| formula | symmetry | system | expt. | method | remark | result |
|---|---|---|---|---|---|---|
| RbNaTe | No. 216 | - | - | PBEsol | - | a 7.941 angstrom; calculated density 3.131 g/cc; average nearest-neighbour interatomic distance 3.438 angstrom; avg. distance from Rb to its 4 NNs 3.438 angstrom |
| ordered In<sub>0.25</sub>Ga<sub>0.75</sub>Sb | No. 215 | - | - | LDA | doubtful | G<sub>VRH</sub> 18.45 GPa; E<sub>Hill</sub> 49.57 GPa; highest Γ-point phonon frequency of the simulation cell 203.2 cm-1; polycrystalline Poisson's ratio ν (Hill average) 0.343; Vickers hardness predicted by an empirical model 2.786 GPa; longitudinal acoustic velocity (polycrystalline average) 3.668 km/s |
| TiO<sub>2</sub> (titanium(IV) oxide) | No. 154 | - | TiO2 (phase not stated): formation enthalpy = -909 kJ/mol (298 K) | PBEsol | - | E<sub>form</sub> -3.03 eV atom⁻¹ |
| FeAl | Pm-3m | (110) surface, 6.2 Å film | bulk FeAl (Pm-3m): band gap = 0 eV (metallic, no gap) | PBEsol | - | theoretical bandgap energy 0.00 eV |
| ordered Ga<sub>0.75</sub>Al<sub>0.25</sub>As (11-20) surface | No. 156 | t<sub>film</sub> = 10.1 Å | - | PBE | - | ionization potential (IP) 5.19 eV |
| fluorite-type barium dichloride (111) surface | - | t<sub>film</sub> = 8.4 Å | - | PBEsol | - | electron affinity 1.65 eV |
| CuGaSe<sub>2</sub> (CGSe) | No. 156 | substitutional Zn impurity at the Ga site, substituted fraction x = 1/9 | - | PBE+D3(BJ) | - | DOS near E<sub>F</sub> (about ±0.4 eV) 0.170 states/eV per atom |
| NiAs-type chromium(II) telluride (10-10) surface | No. 194 | t<sub>film</sub> = 14.0 Å | - | PBEsol | - | magnetic moment per atom 1.78 μ_B/atom |
| Cd<sub>2</sub>SbPS<sub>6</sub> | No. 8 | sheet, layer count 2 | - | PET-MAD-S 1.6+D3(BJ) (machine-learned potential) | - | cleaving energy 0.31 J/m² |
| B<sub>3</sub>N<sub>2</sub>P | No. 8 | neutral B antisite on the P site (site 2 of 2), 36-atom supercell, elemental reference states | - | r2SCAN | doubtful: it includes the strain energy of another functional's geometry | energy of formation 0.12 eV |
| PtNiTe<sub>2</sub> (10-10) surface | No. 164 | t<sub>film</sub> = 7.2 Å | - | optB88-vdW | - | DOS near E<sub>F</sub> (about ±0.2 eV) 0.607 states/eV per atom |
| NbWSe<sub>2</sub>Te<sub>2</sub> | No. 156 | neutral W-site vacancy, 24-site supercell | - | rev-vdW-DF2 | - | average displacement of first-nearest-neighbor atoms away from the defect site 0.018 angstrom; maximum host-atom displacement 0.367 angstrom |